Computed values

Task: estimate the PET-MAD-S 1.6 (machine-learned potential) result for HfZrW2C2 (P3m1) (1 + 1 superlattice).
Answer: enthalpy of formation -0.5 eV/atom

Task: estimate the DFT (LDA) result for a freestanding sheet of HfSe2 (hafnium diselenide) (two layers, turned 180°, Se over Se).
Answer: calculated band gap 0.5 eV

In experiments on YNi2 (Fd-3m), a = 7.17 Å (diffraction).
Task: estimate the DFT-PBEsol result for YNi2 (Fd-3m).
Answer: crystallographic density D_x 7.763 g cm⁻³, mean nearest-neighbor separation 2.643 angstrom, lattice constant a 7.068 angstrom and average bond length from Ni to its 6 closest atoms 2.499 angstrom

Q: What does MACE-MPA-0 (machine-learned potential) give for TaHfVC2 (R3m)?
A: The modulus of rigidity (Hill average) is 95.46 GPa, the VRH-averaged elastic modulus E is 250.3 GPa, the elastic stiffness constant C11 is 400.9 GPa, the elastic stiffness constant C12 is 119.0 GPa, the elastic stiffness constant C13 is 141.8 GPa and the elastic stiffness constant C33 is 379.9 GPa.

Q: What does SevenNet-l3i5 (machine-learned potential) give for Zr2N (P4_2/mnm)?
A: The enthalpy of formation is -1.2 eV/atom.

Q: What does PET-MAD-S 1.6 (machine-learned potential) give for LaSiGe (P2/c) (2 + 2 superlattice)?
A: The compression modulus is 64 GPa.

Q: What does SCAN give for HfTiCN (P3m1)?
A: The calculated band gap is 0.0 eV.

Q: What does DFT (LDA) give for a freestanding sheet of HfSSe?
A: The enthalpy of formation is -1.5 eV/atom.

Q: What does DFT-r2SCAN give for Cs4PdPtC4 (P-3m1) (1 + 1 superlattice)?
A: The enthalpy of formation is -0.2 eV/atom.

Q: What does PBE+D3(BJ) give for AlVS4 (P2/m)?
A: The enthalpy of formation is -0.9 eV/atom.

Q: What does DFT-PBEsol give for MgZnCd2Te4 (P-4m2) (2 + 2 superlattice)?
A: The enthalpy of formation is -0.5 eV/atom.

Q: What does DFT-PBEsol give for Mg2SeSO2 (R3m) (1 + 1 superlattice)?
A: The crystallographic density D_x is 3.542 g cm⁻³, the mean nearest-neighbor separation is 1.938 angstrom, the lattice constant a is 3.544 angstrom, the lattice constant c is 24.77 angstrom, the nearest-neighbor distance averaged over S atoms is 1.757 angstrom and the nearest-neighbor distance averaged over Se atoms is 1.891 angstrom.

Task: estimate the DFT-PBE result for PbCl2 (P42/mnm).
Answer: electron effective mass 0.63 m_0

Q: What does PET-OMAD-S (machine-learned potential) give for Zn2Cd2S2TeSe (P-42_1m) (2 + 2 superlattice)?
A: The enthalpy of formation is -0.6 eV/atom.

Q: What does PBE+D3(BJ) give for WMoSeSTe2 (P3m1) (1 + 1 superlattice)?
A: The hole conductivity effective mass (directional harmonic mean) is 0.998 m_0.

When Al (Fm-3m) is measured, the plasma energy is 14.9 eV and the product of resistivity and mean free path is 7.6 10⁻¹⁶ Ω m² (single crystal, by Fuchs' model, residual resistivity against thickness).
Task: estimate the vdW-DF-cx result for Al (Fm-3m).
Answer: DOS within ~0.4 eV of E_F 0.388 states/eV per atom, unscreened plasma energy averaged over polarisation directions 12.43 eV and product of resistivity and electron mean free path, averaged over directions 5.034 10⁻¹⁶ Ω m²